Simulation summary

| Formula | Symmetry | System | Theory | Remark | Result | lab value |
|---|---|---|---|---|---|---|
| chalcopyrite ZnSnAs2(116) surface | - | - | DFT (r2SCAN) | - | surface energy per unit area 0.74 J/m^2 | - |
| PdGeSe | Pca2_1 | - | hybrid DFT (HSE06) | - | computed minimum direct band gap 0.60 eV | - |
| Sr3BP3(11-20) surface | P6_3/m | - | DFT (r2SCAN) | - | surface energy per unit area 0.43 J/m^2 | - |
| Cs3AsTe3 | P2_13 | - | DFT (r2SCAN) | - | net magnetic moment μ 0.00 Bohr magnetons per atom | - |
| CuPd4O5 | Cccm | - | r²SCAN+U | - | max. atomic moment 0.64 μB; μ0M 0.00 T; modulus of the electron spin polarization P(EF) 0.00 %; energy gain of the FM state over the most stable alternative spin configuration -28.7 meV per magnetic atom | - |
| PtTe | P-3m1 | - | r²SCAN+D4 | - | mass density 11.33 g/cm3; E_compound − E_competing phases 18 meV atom⁻¹; total DOS at the Fermi energy 0.47 per eV per atom | - |
| NaCaIn2S4 | Imma | - | DFT (r2SCAN) | - | atomic volume 22.2 Å³ per atom | - |
| LiVMo2Se6 | P63/mcm | - | DFT (r2SCAN) | - | heat of formation -0.87 eV per atom | - |
| TlBiZr2Se6 | R-3 | - | DFT (r2SCAN) | - | incompressibility 24 GPa | - |
| Mg11N | P-3m1 | - | DFT (r2SCAN) | - | r2SCAN resistivity of a square wire of width 8 nm at 300 K 19.6 uOhm cm | - |
| α-MgAgSb | - | temperature: 300 | Boltzmann equation in the hybrid HSE06 | k-mesh untested | direction-averaged lattice thermal conductivity κ_lat at 300 K from the HSE06 phonon BTE 0.53 W/(m K); LTC in the most thermally resistive direction at 300 K from the phonon Boltzmann equation at the HSE06 level 0.53 W/(m K); ratio of maximum to minimum directional lattice thermal conductivity at 300 K from the Boltzmann transport equation with HSE06 1.01 | thermal conductivity = 0.85 W/(m K) (300 K, less the electrons' part, fit to measured lattice thermal conductivity) |
| rhombohedral GeTe | - | - | DFT (r2SCAN) | - | ε_inf 36.87 | electronic permittivity = 36 (295 K) |
| Tl3SbS3 | R3m | - | DD-RSH-CAM with spin-orbit coupling | - | computed energy by which the lowest direct gap exceeds the band gap with the DD-RSH-CAM functional 0.25 eV | - |
| CaRe2N4 | Pnnm | - | DFT (r2SCAN) | - | mass density 9.32 g/cm3; E_compound − E_competing phases -121 meV atom⁻¹; cohesive energy Ec 5.83 eV per atom | - |
| K3Li2AlGe2S8 | P1 | - | DFT (r2SCAN) | - | mass density 2.19 g/cm3; E_compound − E_competing phases 35 meV atom⁻¹; cohesive energy Ec 3.70 eV per atom | - |
| Be2GeS4 | Pmn21 | - | DFT (r2SCAN) | - | electronic part of the relative permittivity at the r²SCAN level 5.55 | - |